crystal, symmetry, system, functional, remark, result, experimental value
IrSn2, Fm-3m, -, r²SCAN, -, dimensionless electron–phonon coupling λ_el-ph 0.476; electron mean free path (EMFP) at 300 K 8.475 nm, -
CNVZr2, C2, -, r²SCAN, -, dimensionless electron–phonon coupling λ_el-ph 0.413; electron mean free path (EMFP) at 300 K 3.848 nm, -
LaYPtPd, Amm2, -, r²SCAN, -, dimensionless electron–phonon coupling λ_el-ph 0.343; electron mean free path (EMFP) at 300 K 6.861 nm, -
orthorhombic tungsten monophosphide, -, -, r²SCAN, -, dimensionless electron–phonon coupling λ_el-ph 0.480; electron mean free path (EMFP) at 300 K 4.743 nm, "electron–phonon coupling constant = 0.453 (single crystal, by McMillan's formula, McMillan formula)"
BaCu, Cmcm, with the lattice vectors of BaZn, PBEsol, -, dimensionless electron–phonon coupling λ_el-ph 1.005; electron mean free path (EMFP) at 300 K 2.520 nm, -
Sc2TiRu3Si3, Amm2, -, r²SCAN, -, dimensionless electron–phonon coupling λ_el-ph 0.378; electron mean free path (EMFP) at 300 K 4.384 nm, -
TaW3Mo4, Pmm2, -, r²SCAN, -, dimensionless electron–phonon coupling λ_el-ph 0.277; electron mean free path (EMFP) at 300 K 8.721 nm, -
CoGePtSi, Pmn21, -, r²SCAN, -, dimensionless electron–phonon coupling λ_el-ph 0.246; electron mean free path (EMFP) at 300 K 10.09 nm, -
Ba2LiO6Ru, Fm-3m, -, r²SCAN, doubtful, dimensionless electron–phonon coupling λ_el-ph 0.227; electron mean free path (EMFP) at 300 K 4.829 nm, -
Hf2VCN2, Cm, on the lattice of Nb2VCN2, PBEsol, doubtful, dimensionless electron–phonon coupling λ_el-ph 1.124; electron mean free path (EMFP) at 300 K 1.205 nm, -
B4Zr3, Immm, with the lattice vectors of Ti3B4, r²SCAN, -, dimensionless electron–phonon coupling λ_el-ph 0.346; electron mean free path (EMFP) at 300 K 9.977 nm, -
AlMoPtTi, Pmmm, -, r²SCAN, -, dimensionless electron–phonon coupling λ_el-ph 0.714; electron mean free path (EMFP) at 300 K 2.861 nm, -
AsSiW6, Pm-3, with the lattice vectors of V6SiAs, r²SCAN, -, dimensionless electron–phonon coupling λ_el-ph 0.471; electron mean free path (EMFP) at 300 K 8.607 nm, -
CNNbTa, Pmma, -, r²SCAN, -, dimensionless electron–phonon coupling λ_el-ph 0.633; electron mean free path (EMFP) at 300 K 4.436 nm, -
N4NbTi2Zr, Pmm2, -, r²SCAN, -, dimensionless electron–phonon coupling λ_el-ph 0.558; electron mean free path (EMFP) at 300 K 3.869 nm, -
HfMo3Nb2, Cmmm, with the lattice vectors of TaNb2Mo3, PBEsol, -, dimensionless electron–phonon coupling λ_el-ph 0.713; electron mean free path (EMFP) at 300 K 6.940 nm, -
Cu4LaPt, F-43m, -, r²SCAN, -, dimensionless electron–phonon coupling λ_el-ph 0.496; electron mean free path (EMFP) at 300 K 4.460 nm, -
CN2Ta2W, Cm, -, PBEsol, doubtful, dimensionless electron–phonon coupling λ_el-ph 0.066; electron mean free path (EMFP) at 300 K 45.96 nm, -
Ag5Sr, F-43m, -, r²SCAN, -, dimensionless electron–phonon coupling λ_el-ph 0.428; electron mean free path (EMFP) at 300 K 8.589 nm, -
Ru3W, Pm-3m, -, PBEsol, -, dimensionless electron–phonon coupling λ_el-ph 0.632; electron mean free path (EMFP) at 300 K 7.205 nm, -
BaPd3Au2, P6/mmm, -, PBEsol, doubtful, dimensionless electron–phonon coupling λ_el-ph 0.229, -
ordered ScGa0.5Al0.5, Pmma, -, r²SCAN, -, dimensionless electron–phonon coupling λ_el-ph 0.231; electron mean free path (EMFP) at 300 K 9.118 nm, -
Ag3La2Zn, Cm, -, r²SCAN, -, dimensionless electron–phonon coupling λ_el-ph 0.617; electron mean free path (EMFP) at 300 K 3.345 nm, -
VW3, Immm, -, r²SCAN, -, dimensionless electron–phonon coupling λ_el-ph 0.175; electron mean free path (EMFP) at 300 K 24.22 nm, -